Computed values

formula; space group; case; theory; remark; result; expt.
Mg2B; P-3m1; -; SevenNet-0 (machine-learned potential); -; "elastic constant C44 10.82 GPa; Poisson's ratio (Hill average) 0.361; longitudinal speed of sound in a polycrystal 7.540 km/s; transverse speed of sound in a polycrystal 3.512 km/s; elastic Debye temperature 464.1 K"; -
gallium monoselenide (GaSe); Pnnm, no. 58; -; r2SCAN meta-GGA; without LO-TO splitting; highest zone-center phonon 297 cm⁻¹; GaSe (ε, P-6m2): highest zone-centre phonon 308 cm⁻¹ (298 K, A1' mode, Raman)
AsMoP; C2/m, no. 12; -; r2SCAN+SOC; -; formation energy -0.40 eV per atom; -
gold (Au); Fm-3m, no. 225; +1.5% uniaxial strain along [001]; OFR2; -; "density of states within about 0.2 eV of the Fermi level 0.282 states/eV per atom; mean Fermi velocity 13.59 10⁵ m/s; Drude plasma energy (mean over directions) 8.976 eV; Drude plasma energy (in the basal plane) 8.975 eV; Drude plasma energy (along c) 8.979 eV; resistivity times mean free path, ρλ (mean over directions) 8.404 10⁻¹⁶ Ω m²"; unstrained Au (Fm-3m): plasma energy 8.7 eV, plasma energy 8.45 eV (Drude fit to optical data)
Al3As2B2P3; R3m, no. 160; -0.75% biaxial strain in the (0001) plane; HSE06 hybrid DFT; -; volume 17.5 Å³ per atom; -
FH2K3; P-3m1, no. 164; -; PBEsol+D3(BJ)-ATM; without LO-TO splitting; highest zone-center phonon 833 cm⁻¹; -
AsBrTe; P3m1, no. 156; on the lattice of TeAsCl; rVV10; without LO-TO splitting; highest zone-center phonon 226 cm⁻¹; -
intermetallic SrCu2In2; I4/mmm, no. 139; -; BLYP; -; density of states within about 0.2 eV of the Fermi level 0.544 states/eV per atom; -
MgZnS2; P-4m2; -1% biaxial strain in the (001) plane; GGA-PBEsol; without LO-TO splitting; highest zone-center phonon 357 cm⁻¹; -
intermetallic AlMo7; P4/mmm, no. 123; -; EAM (force field); -; volume 15.8 Å³ per atom; -
Ba5Se4SrTe2; C2/m, no. 12; -; HSE06 hybrid DFT; -; mean distance from the Te site to its 6 nearest neighbours 3.466 Å; -
Mg6In2N; Fm-3m; -; PET-OMAD-S (machine-learned potential); -; bulk modulus 50 GPa; -
SrGe2Br5Cl; Cm; -; MS1; -; hole mass (harmonic mean over directions) 1.768 m_e; -
intermetallic LaAuAl; C2/m, no. 12; -; MACE-MPA-0 (machine-learned potential); without LO-TO splitting; highest zone-center phonon 275 cm⁻¹; -
intermetallic Sc4RhIn; P4/mmm, no. 123; -; HSE06 hybrid DFT; -; volume 21.4 Å³ per atom; -
AlGa3S4Se4Sr2; Pm, no. 6; -; GGA-PBEsol; -; bulk modulus 37 GPa; -
intermetallic Ti8Hg; I4/mmm, no. 139; -; PET-MAD-S 1.6 (machine-learned potential); -; "shear modulus (Hill average) 46.43 GPa; Young's modulus (Hill average) 121.2 GPa; elastic constant C11 183.1 GPa; elastic constant C12 49.52 GPa; elastic constant C13 86.35 GPa; elastic constant C33 123.4 GPa"; -
SrPdO3 (strontium palladium oxide); P6322, no. 182; -; r2SCAN meta-GGA; -; "lowest optical phonon at the zone centre (negative if imaginary) 38.69 cm⁻¹; mean electronic relative permittivity 4.813; long-wavelength refractive index (mean over directions) 2.194; birefringence (extraordinary less ordinary index) 0.709"; -
MgMnCo4Au2N2; I4/mmm; -; PET-OMat-S (machine-learned potential); -; "shear modulus (Hill average) 77.60 GPa; Young's modulus (Hill average) 201.3 GPa; elastic constant C11 318.3 GPa; elastic constant C12 115.0 GPa; elastic constant C13 93.27 GPa; elastic constant C33 261.3 GPa"; -
AsBi3La6Sb2; C2, no. 5; -; HSE06 hybrid DFT; -; "density of states within about 0.4 eV of the Fermi level 0.103 states/eV per atom; energy of mixing from La3SbAs2 and La3SbBi2 in the Immm structure 10.11 meV/atom"; -
CaSnS2 (calcium tin sulfide); P4/mmm, no. 123; +3% biaxial strain in the (001) plane; GGA-PBEsol; -; "energy relative to the unstrained cell 17.96 meV/atom; mean in-plane stress, positive in tension 3.919 GPa"; -
intermetallic ScAlGa; Cmcm, no. 63; on the lattice of ScAlSi; GGA-PBEsol; -; "density of states within about 0.2 eV of the Fermi level 0.500 states/eV per atom; Drude plasma energy (mean over directions) 4.168 eV; resistivity times mean free path, ρλ (mean over directions) 14.22 10⁻¹⁶ Ω m²"; -
intermetallic Nb2PtAl3; Cmmm, no. 65; -1% biaxial strain in the (001) plane; HSE06 hybrid DFT; -; lowest optical phonon at the zone centre (negative if imaginary) 70.12 cm⁻¹; -
Be3Cd2S2Te3; R3m, no. 160; -; PET-OMAD-S+D3(BJ) (machine-learned potential); without LO-TO splitting; highest zone-center phonon 525 cm⁻¹; -
Mg3GaN (magnesium gallium nitride); Pm-3m, no. 221; -; AM05; -; formation energy -0.36 eV per atom; -
Pb8S3Se4Te; R3m, no. 160; -; PET-MAD-S 1.6 (machine-learned potential); -; bulk modulus 49 GPa; -
K2HgSe (potassium mercury selenide); Fm-3m, no. 225; -; GGA-PBEsol; -; "lowest optical phonon at the zone centre (negative if imaginary) 46.55 cm⁻¹; mean electronic relative permittivity 6.685; long-wavelength refractive index (mean over directions) 2.586; birefringence (extraordinary less ordinary index) 0.000"; -
Hf3VC4 (hafnium vanadium carbide); Pm-3m, no. 221; -; GGA-PBEsol; -; "Poisson's ratio (Hill average) 0.203; longitudinal speed of sound in a polycrystal 6.638 km/s; transverse speed of sound in a polycrystal 4.050 km/s; elastic Debye temperature 591.1 K"; -
Zr2PdCu; P4/mmm; -; MGGAC; -; "density of states within about 0.2 eV of the Fermi level 1.081 states/eV per atom; mean Fermi velocity 3.196 10⁵ m/s"; -
Pb2CdI6 (lead cadmium iodide); P-31m, no. 162; at 1.5 GPa; rVV10; -; computed band gap 1.58 eV; -
AgCuSiTe4Zn; I-4, no. 82; -; TASK; -; hole mass (harmonic mean over directions) 0.455 m_e; -
SrCuH3; Cmc21; -; mBEEF; -; volume 12.8 Å³ per atom; -